Simulation summary

formula; symmetry; system; theory; remark; calculated electronic band gap [eV]; observed
Sb2Te2S; R-3m; -; DFT-HSE06; -; 0.45; -
CuCdAlS3; Cm; -; DFT-HSE06; -; 1.93; -
beta-Sr2SiO4; P21/c; -; DFT-HSE06; -; 6.44; -
dolomite-type MgSn(BO3)2; -; -; r2SCAN+rVV10; -; 4.72; -
TiSn2O4; P42/mbc; -; DD-r2SCANH with spin-orbit coupling; -; 2.20; optical gap = 1.5 eV (roughly, the onset of the photovoltage, at an unstated temperature, by surface photovoltage spectroscopy, on a powder)
DyAgTe2; P-421m; -; DFT-HSE06; 4f levels left out; 1.46; -
AlS; R3m; -; DFT-HSE06; -; 2.15; -
ZrSi2-type HfSi2; -; spin-unpolarized; DFT-r2SCAN; -; 0.00; HfSi2 (Cmcm): band gap = 0 eV (metallic, no gap)
Ba4SnS5; R-3m; -; DFT-HSE06; -; 2.04; -
Mg7Zn16PbAs16; C2/m; -; B3LYP; -; 1.07; -
Na3AlP2; Ibam; -; DFT-HSE06; -; 2.17; -
SrAu2; Imma; -; DFT-r2SCAN; -; 0.00; -
ZnSiN2; Pmc21; -; DFT-HSE06; -; 4.21; -
Ca2LaO2(AsO4); Cmc21; spin-unpolarized; DFT-r2SCAN; -; 3.59; -
NaMg4P3; P4/mmm; -; DFT-HSE06; -; 1.43; -
C5H4O2N4; P-1; -; DFT-HSE06; -; 3.16; -
Ba2SnTe3; C2/c; -; DFT-HSE06; -; 2.21; -
KZrS2F; P21/m; -; DFT-HSE06; -; 2.58; -
Cs3Bi2I6Cl3; P-3m1; -; r2SCAN+rVV10; -; 2.26; optical gap = 2.07 eV
KAu4Sn6; Fddd; -; DFT-r2SCAN; -; 0.00; -
CuPtSbS2; Cmc21; -; HSE06+D3; -; 0.55; -
NbWO5; P-1; -; HSEsol; -; 1.21; -
CaMg3Zn12S16; I-43m; -; evGW0; -; 4.19; -
La7CuBr12; R-3; -; DFT-HSE06; -; 0.00; -